Simulation summary

At the GFN1-xTB (tight binding) level, SiGe (space group C2/m) (at 2 GPa) shows a volume per atom of 22.6 Å3/atom.
According to LDA, In4AlSbP4 (space group Imm2) has a volume per atom of 25.6 Å3/atom.
At the r2SCAN level, NbCo2Zn (space group Fm-3m) shows a volume per atom of 12.7 Å3/atom.
According to SevenNet-l3i5 (machine-learned potential), RbBiSe2 (space group R-3m) has a volume per atom of 33.0 Å3/atom.
At the HSE06 level, ordered Ta1.5Nb0.5Cr (space group P4/mmm) shows a volume per atom of 15.8 Å3/atom.
At the HSE06 level, LiFeO6Cl (space group P312) shows a volume per atom of 9.6 Å3/atom.
According to HISS, YNiB2 (space group Amm2) has a volume per atom of 13.5 Å3/atom.
At the PBEsol level, Si3GeO8 (space group P1) shows a volume per atom of 15.4 Å3/atom.
At the SCAN+rVV10 level, half-Heusler ScPtSb (-2% biaxial strain in the (110) plane) shows a volume per atom of 20.3 Å3/atom.
At the r2SCAN level, NaBiSe2 (space group R-3m) shows a volume per atom of 26.9 Å3/atom.
According to r2SCAN, Al2CO (space group P-4m2) has a volume per atom of 11.1 Å3/atom.
According to PBEsol, InGa2N3 (space group Imm2) (at 7.5 GPa) has a volume per atom of 12.1 Å3/atom.
At the r2SCAN level, YPdCdGe2 (space group I-4m2) shows a volume per atom of 19.4 Å3/atom.
Experimentally, GaN (P63mc) at ambient pressure has a volume of 11.52 Å³/atom (diffraction). At the PBEsol level, zinc blende GaN (space group F-43m) (at 4 GPa) shows a volume per atom of 11.1 Å3/atom.
Measurements on unstrained SrTiO3 (I4/mcm) find a volume of 11.84 Å³/atom (diffraction). At the PBEsol level, antiferrodistortive SrTiO3 (+1% uniaxial strain along [100]) shows a volume per atom of 11.8 Å3/atom.
Experiment gives Mg3BN3 (P63/mmc) at ambient pressure a volume of 12.46 Å³/atom (diffraction). At the MS-PBEl level, Mg3BN3 (space group P4/mmm) (at 8 GPa) shows a volume per atom of 10.2 Å3/atom.
According to HSE06, TiMoP2 (space group P-3m1) has a volume per atom of 14.4 Å3/atom.
According to TM, IrCu (space group P4/nmm) has a volume per atom of 12.8 Å3/atom.
According to r2SCAN, Pt7Ni2 (space group P-31m) (at 2.5 GPa) has a volume per atom of 14.4 Å3/atom.
At the PET-OMAD-S (machine-learned potential) level, CdHg2Be2Te5 (space group R3m) shows a volume per atom of 29.3 Å3/atom.
At the LDA level, ordered Si0.5Ge0.25Sn0.25 (space group Fmm2) (+1% uniaxial strain along [001]) shows a volume per atom of 25.2 Å3/atom.
Measurements on unstrained SiC (27-layer polytype, R3m) find a volume of 10.34 Å³/atom (diffraction). At the non-SCC DFTB (tight binding) level, 27R-SiC (+3% uniaxial strain along [1-100]) shows a volume per atom of 10.8 Å3/atom.
At the PET-OMAD-S+D3(BJ) (machine-learned potential) level, Al3P2As (space group I-4m2) (+2% biaxial strain in the (001) plane) shows a volume per atom of 21.0 Å3/atom.
According to r2SCAN, BaTi2P2 (space group I4/mmm) has a volume per atom of 22.2 Å3/atom.